| compound | method | cell volume per atom [Å^3/atom] | measured |
|---|---|---|---|
| 8H-SiC | CHGNet 0.3.0 (machine-learned potential) | 10 | volume = 10.34 Å³/atom (8-layer polytype, diffraction) |